| Formula | Symmetry | Case | experiment | Method | Remark | Result |
|---|---|---|---|---|---|---|
| Al4Sb3N | P-43m | - | - | r²SCAN | - | density of states within about 0.4 eV of the Fermi level 0.299 states/eV per atom |
| Ti8C5 | R-3m, rhombohedral | neutral point defect V_C (site 3 of 3), 26-atom cell | - | GGA-PBE | - | density of states within about 0.4 eV of the Fermi level 0.568 states/eV per atom |
| Al6Ga | R-3m, rhombohedral | point defect Fe_Al (site 2 of 3), 1 in 24 | - | GGA-PBEsol | doubtful | density of states within about 0.4 eV of the Fermi level 0.415 states/eV per atom |
| hexagonal WC | P-6m2, hexagonal | under -1.5% of biaxial strain in the (0001) plane | - | GGA-PBEsol | doubtful: the average over energy may be far from the value at the Fermi level itself, and can even change the other way | density of states within about 0.4 eV of the Fermi level 0.143 states/eV per atom |
| C38-type AlMnGe | - | - | ordered moment 1.4 μB (powder, for Mn, neutron diffraction) | GGA-PBEsol | - | density of states within about 0.4 eV of the Fermi level 0.564 states/eV per atom; spin polarisation near the Fermi level -38.67 %; largest spin moment on one atom 1.809 μB |
| ThGeTe | I4/mmm, tetragonal | - | - | TPSS | doubtful | density of states within about 0.4 eV of the Fermi level 0.245 states/eV per atom |
| Ge3Si3C | Cm, monoclinic | neutral point defect V_Si (site 6 of 6), 28-atom cell | - | PBE+D3 | - | density of states within about 0.4 eV of the Fermi level 0.190 states/eV per atom |
| SnSi3C2Ge2 | R3m, rhombohedral | neutral point defect O_i, 32-atom cell | - | LAK | - | density of states within about 0.4 eV of the Fermi level 0.071 states/eV per atom |
| GaNi2CeAs | Fmm2, orthorhombic | - | - | GGA-PBE | - | density of states within about 0.4 eV of the Fermi level 1.647 states/eV per atom |
| TaSTe | I-4m2, tetragonal | neutral point defect V_Ta, 24-atom cell | - | RPBE | doubtful | density of states within about 0.4 eV of the Fermi level 0.449 states/eV per atom |
| NaCl-type ThAs | - | - | - | r²SCAN | - | density of states within about 0.4 eV of the Fermi level 0.553 states/eV per atom |
| VNbN2 | P-6m2, hexagonal | - | - | r²SCAN+rVV10 | - | density of states within about 0.4 eV of the Fermi level 0.183 states/eV per atom |
| Co2RuTa | P4/mmm, tetragonal | point defect Pd_Ru, 25% Pd | - | GGA-PBE | - | density of states within about 0.4 eV of the Fermi level 1.050 states/eV per atom |
| Nb2Zr4CN5 | P3m1, trigonal | far pair | - | rSCAN | - | density of states within about 0.4 eV of the Fermi level 0.304 states/eV per atom |
| AgCu2Sn | Cmcm | - | - | r²SCAN | - | density of states within about 0.4 eV of the Fermi level 0.266 states/eV per atom |
| Ga6N3P2As | P1, triclinic | neutral point defect V_Ga (site 5 of 6), 24-atom cell | - | GGA-PBE | - | density of states within about 0.4 eV of the Fermi level 0.129 states/eV per atom |
| AlCuNb2 | Pmmm, orthorhombic | point defect Zn_Cu, under +1% of biaxial strain in the (001) plane ({100} on the underlying tetragonal axes), 25% Zn | - | GGA-PBEsol | - | density of states within about 0.4 eV of the Fermi level 0.612 states/eV per atom |
| IrCuAl2 | Cmme | In substituting for Al (12-fold site), under +1.2% of biaxial strain in the (010) plane (on the ordered crystal's own axes), 1 in 16 | - | GGA-PBEsol | - | density of states within about 0.4 eV of the Fermi level 0.090 states/eV per atom |
| Ta3NbC4 | Cmmm | Cl substituting for C (next to 1 Nb and 5 Ta), 1 in 16 | - | GGA-PBE | - | density of states within about 0.4 eV of the Fermi level 0.356 states/eV per atom |
| TiZrHfN3 | P3m1, trigonal | - | - | optB88-vdW | - | density of states within about 0.4 eV of the Fermi level 0.359 states/eV per atom |
| TiSe | Pnma, orthorhombic | - | - | GGA-PBEsol | - | density of states within about 0.4 eV of the Fermi level 0.616 states/eV per atom |
| MoTiWS6 | P3m1, trigonal | point defect As_S (site 5 of 6), 4.17% As | - | r²SCAN+D3(BJ) | - | density of states within about 0.4 eV of the Fermi level 0.274 states/eV per atom |
| Co4NbTi | F-43m, cubic | - | - | GGA-PBEsol | - | density of states within about 0.4 eV of the Fermi level 1.448 states/eV per atom |
| Zr6CN5 | P2/m, monoclinic | - | - | GGA-PBE | - | density of states within about 0.4 eV of the Fermi level 0.302 states/eV per atom |